{"formula": "zinc-blende CuCl", "sg": "F-43m", "case": "(110) surface, 11.5 Å film", "measured": "bulk CuCl (F-43m): band gap = 3.39 eV (2 K)", "xc": "DFT (PBE)", "remark": "doubtful: the cells may differ in a second way, such as a distortion that only some of them made, so their differences needn't come from the stated change", "calculated band gap [eV]": 1.55}
{"formula": "Cd2HgS2Se", "sg": "No. 156", "case": "(11-20) facet, thickness t = 4.3 Å", "xc": "DFT (PBE)", "calculated band gap [eV]": 1.70}
{"formula": "In3GaTe2SeS", "sg": "No. 8", "xc": "HSE06@PBE", "calculated band gap [eV]": 0.93}
{"formula": "bismuth selenochloride", "sg": "No. 62", "xc": "HSE06@PBE", "calculated band gap [eV]": 2.32}
{"formula": "InAl2GaAs2Sb2", "sg": "No. 6", "xc": "hybrid DFT (HSE06)", "calculated band gap [eV]": 0.81}
{"formula": "MgHgZnTe3", "sg": "No. 156", "case": "(11-20) facet, thickness t = 11.2 Å", "xc": "hybrid DFT (HSE06)", "calculated band gap [eV]": 2.02}
{"formula": "InCu3O2", "sg": "No. 166", "case": "(0001) facet, thickness t = 13.1 Å", "xc": "DFT (PBE)", "calculated band gap [eV]": 0.31}
{"formula": "Al6WO12", "sg": "No. 148", "xc": "PBE0", "calculated band gap [eV]": 5.32}
{"formula": "Ga3AlP2As2", "sg": "Cm", "case": "(010) surface, 3.9 Å film", "xc": "HSE06@PBE", "calculated band gap [eV]": 2.47}
{"formula": "ZrSn2S3Se3", "sg": "Cm", "case": "sheet, 1 layer", "xc": "GLLB-SC", "calculated band gap [eV]": 1.20}
{"formula": "vanadium", "case": "film, in (110) orientation,, thickness ≈ 11 Å, W substituted for the outermost V", "xc": "DFT (PBEsol)", "calculated band gap [eV]": 0.00}
{"formula": "GeSiO4", "sg": "No. 4", "case": "(0 0 1) facet, thickness t = 7.0 Å", "xc": "HSE06@PBE", "calculated band gap [eV]": 4.89}
{"formula": "Ge2BiSbTe5", "sg": "Cm", "case": "(010) surface, 12.3 Å film", "xc": "HSE06@PBE", "remark": "doubtful: differences from other cells or methods may come from unequal k-meshes, smearings or other settings", "calculated band gap [eV]": 1.20}
{"formula": "Mo3Se5Te", "sg": "No. 8", "case": "nanosheet, 2-layer", "xc": "r²SCAN+D3(BJ)", "calculated band gap [eV]": 1.15}
{"formula": "CuPt-type InAlP2", "case": "(11-20) facet, thickness t = 4.0 Å", "measured": "Al0.5In0.5P (alloy, F-43m): smallest direct gap = 2.61 eV (film, 6e+17 carriers per cm³, p-type cladding layer in laser structure, photoreflectance)", "xc": "DFT (PBE)", "calculated band gap [eV]": 2.02}
{"formula": "zinc selenide", "case": "film, in (10-10) orientation,, thickness ≈ 10 Å, S substituted for the outermost Se", "xc": "DFT (PBEsol)", "calculated band gap [eV]": 1.84}
{"formula": "CaCd2Sb2", "sg": "No. 164", "xc": "PBE+D3(BJ)", "calculated band gap [eV]": 0.24}
{"formula": "boron nitride", "sg": "No. 42", "case": "nanosheet, 3-layer", "measured": "BN (hexagonal, P63/mmc): band gap = 5.9 eV (monolayer, 298 K, approximate value)", "xc": "rev-vdW-DF2", "calculated band gap [eV]": 3.79}
{"formula": "WSSe", "sg": "No. 8", "case": "nanosheet, 1-layer", "measured": "WSSe (P3m1): optical gap = 1.84 eV (film, 1 layer, photoluminescence band centre)", "xc": "HSE06@PBE", "calculated band gap [eV]": 2.31}
{"formula": "baddeleyite-type NbNO", "sg": "P21/c", "case": "(010) surface, 5.0 Å film", "measured": "NbNO (P21/c): band gap = 2.1 eV (film)", "xc": "DFT (PBEsol)", "calculated band gap [eV]": 0.94}
{"formula": "monoclinic zirconium dioxide", "case": "(0 0 1) facet, thickness t = 10.6 Å", "measured": "bulk ZrO2 (P21/c): band gap = 5.5 eV", "xc": "HSE06@PBE", "calculated band gap [eV]": 5.81}
{"formula": "WMoO6", "sg": "No. 6", "case": "nanosheet, 1-layer", "xc": "PBE0@PBE", "calculated band gap [eV]": 3.44}
{"formula": "Sr2Cu6P5", "sg": "I4/mmm", "case": "(101) surface, 12.2 Å film", "xc": "DFT (PBE)", "calculated band gap [eV]": 0.00}
{"formula": "Ba3SrTa2O9", "sg": "No. 164", "xc": "HSE06@PBE", "calculated band gap [eV]": 5.22}
{"formula": "Zn6SSe5", "sg": "No. 8", "case": "(0 1 0) facet, thickness t = 18.1 Å", "xc": "DFT (PBE)", "calculated band gap [eV]": 1.57}
{"formula": "Al3In", "sg": "No. 139", "xc": "DFT-LDA", "calculated band gap [eV]": 0.00}
{"formula": "WC-type molybdenum phosphide", "case": "(11-20) facet, thickness t = 9.7 Å", "measured": "bulk MoP (P-6m2): band gap = 0 eV (a metal, no gap)", "xc": "rev-vdW-DF2", "calculated band gap [eV]": 0.00}
{"formula": "ZrTiO4", "sg": "P2/c", "case": "(001) surface, 5.1 Å film", "measured": "bulk ZrTiO4 (alloy, Pbcn): band gap = 3.65 eV (diffuse reflectance at room temperature)", "xc": "hybrid DFT (HSE06)", "remark": "doubtful: the cells may differ in a second way, such as a distortion that only some of them made, so their differences needn't come from the stated change", "calculated band gap [eV]": 4.18}
{"formula": "GaAl3As4", "sg": "No. 8", "case": "(0 1 0) facet, thickness t = 8.0 Å", "measured": "bulk Ga0.25Al0.75As (alloy, F-43m): band gap = 2.0 eV (300 K, indirect, Schottky barrier photoresponse)", "xc": "DFT-LDA", "calculated band gap [eV]": 1.55}
{"formula": "TiS2", "sg": "I-42d", "case": "(110) surface, 7.6 Å film", "measured": "bulk TiS2 (C6 (CdI2 type), P-3m1): optical gap = 0.7 eV (298 K, near-stoichiometric, slightly Ti-rich)", "xc": "DFT (PBEsol)", "calculated band gap [eV]": 1.11}
{"formula": "α-lithium gallate", "case": "(11-20) facet, thickness t = 4.4 Å", "measured": "LiGaO2 (Pna21): optical gap = 5.6 eV (at an unstated temperature, on a sample made by ion exchange)", "xc": "HSE06@PBE", "calculated band gap [eV]": 3.66}
{"formula": "α-cadmium sulphate", "case": "(1 0 0) facet, thickness t = 9.8 Å", "xc": "r²SCAN+D3(BJ)", "calculated band gap [eV]": 3.59}